First-principles data

Q: What does r2SCAN meta-GGA give for ordered Hf1.5Zr0.5Mo0.5W0.5N3 (R3, no. 146) (biaxially strained by +2.4% in the (0001) plane, cell otherwise fixed)?
A: The avg. NN distance r_NN is 2.260 angstrom, the shortest bond length from W to its first coordination sphere is 2.229 angstrom and the maximum first-shell bond length around tungsten is 2.286 angstrom.

Q: What does PBE+D3(BJ) give for NaH4BO4 (P21/c) (at 1 GPa)?
A: The volume per atom is 8 A^3/atom.
Experimentally, NaH4BO4 (P21/c) at ambient pressure has a volume of 8.88 Å³/atom (diffraction).

Task: estimate the DFT (PBEsol) result for Be2PtRu (P4/mmm, no. 123).
Answer: elastic stiffness constant C13 146.5 GPa, elastic stiffness constant C33 414.0 GPa, elastic stiffness constant C44 111.5 GPa, Poisson's ratio ν_H in the Hill approximation 0.292, aggregate compressional wave velocity V_P 5.686 km s⁻¹ and transverse sound velocity v_t of the polycrystalline aggregate 3.080 km s⁻¹

Q: What does non-SCC DFTB+LJ (tight binding) give for h-boron nitride ((0001) biaxial strain, ε = -1%)?
A: The m_e* is 0.55 m₀.

Q: What does PBE0@PBE give for ordered Ge0.375Si0.625 (Cmm2, no. 35)?
A: The calculated lowest direct bandgap is 1.493 eV.

Task: estimate the PBE+D3(BJ) result for SSeV (P3m1, no. 156) ((0001) biaxial strain, ε = -1%).
Answer: magnetic moment per atom 0.3 μB per atom

Task: estimate the r2SCAN meta-GGA result for Ge7Sn (Pmn21).
Answer: θ_D^el 330.8 K

Q: What does LAK give for C7Ta4Ti2W (Cm, no. 8) ((001) biaxial strain, ε = -2.4%) (remark: doubtful: the average over energy may be far from the value at the Fermi level itself, and can even change the other way)?
A: The electronic DOS in a window of about ±0.4 eV centered on the Fermi energy is 0.288 states/eV per atom.

Task: estimate the GFN1-xTB (tight binding) result for gamma-copper(I) bromide (F-43m, no. 216).
Answer: volume per atom 25 A^3/atom
In experiments on it, the volume is 23.03 Å³/atom (diffraction).

Q: What does GW (G₀W₀@PBEsol) give for Al2O3 (R3m)?
A: The calculated band gap is 6.7 eV.
Experiment gives Al2O3 (α, R-3c) a band gap of 8.8 eV (direct).

Task: estimate the MS2 result for zinc-blende Si0.5Sn0.5.
Answer: direction-averaged hole mass m_h (harmonic mean) 0.141 m₀

Q: What does DFT (PBEsol) give for C3Hf4N (R-3m, no. 166) ((11-20) biaxial strain, ε = -2.4%)?
A: The electronic DOS in a window of about ±0.2 eV centered on the Fermi energy is 0.145 states/eV per atom and the ⟨σ_∥⟩ (tension positive) is -15.47 GPa.